Calculated properties

1. ZrMo3S5Te3 [P3m1]: HSE06+D3(BJ) cell volume per atom 19.5 Å^3/atom
2. monoclinic ordered Cd0.25Zn0.5Hg0.25Se0.25Te0.75 [Cm, No. 8], ε_biax = +1% in the (001) plane: DFT-HSE06 cell volume per atom 30.7 Å^3/atom
3. trigonal La2CuAl3 [P3m1, No. 156]: DFT-PBEsol cell volume per atom 22.9 Å^3/atom
4. CuNiGe4 [R-3m]: DFT-r2SCAN cell volume per atom 16.1 Å^3/atom
5. orthorhombic MgGeZn2S4 [Pmm2, No. 25]: DFT-PBEsol cell volume per atom 24.5 Å^3/atom
6. ScCd3AlO6 [R3m]: MACE-MPA-0 (machine-learned potential) cell volume per atom 13.8 Å^3/atom
7. monoclinic ordered InP0.5As0.5 [P21/m, No. 11]: DFT-r2SCAN cell volume per atom 27.4 Å^3/atom
8. beta-As2Te3, ε_biax = +1.6% in the (0001) plane: rVV10 cell volume per atom 29.9 Å^3/atom; vs measured: unstrained As2Te3 (C2/m): volume = 28.45 Å³/atom (diffraction)